Simulation summary

| compound | symmetry | case | theory | result | experiment |
|---|---|---|---|---|---|
| NiGaAs | F-43m | - | r2SCAN | volume 15.3 Å³/atom | - |
| ordered InAs0.5Sb0.5 | P-4m2 | - | AM05 | theoretical band gap 0.00 eV | InAs0.5Sb0.5 (alloy, zinc blende, F-43m): band gap = 0.11 eV (film, 5 K, magneto-infrared transmission) |
| AgInBr2 | R3m | - | PBEsol | volume 35.3 Å³/atom | - |
| ordered Si1.5Ge0.5C | P3m1 | at 2 GPa | LDA | theoretical band gap 0.00 eV | - |